DFT results

indium(III) hydroxide (R-3, #148) / HSE06+D3 / calculated VBM–CBM gap 4.74 eV [observed: In(OH)3 (cubic, Im-3): band gap 4.99 eV (powder, UV-vis diffuse reflectance)]